DFT results

USiS in P4/nmm, tetragonal, (001) biaxial strain, ε = +2.4% by PET-OMat-S (machine-learned potential) => V/N 19 Å³ per atom [observed: unstrained USiS (P4/nmm): volume 19.59 Å³/atom (diffraction)]
intermetallic Nb₅Ni in Cmmm, orthorhombic, uniaxial strain ∥ [001]: +2% by MACE-MPA-0 (machine-learned potential) => V/N 17 Å³ per atom [observed: unstrained Nb5Ni (Fd-3m): volume 16.44 Å³/atom (diffraction)]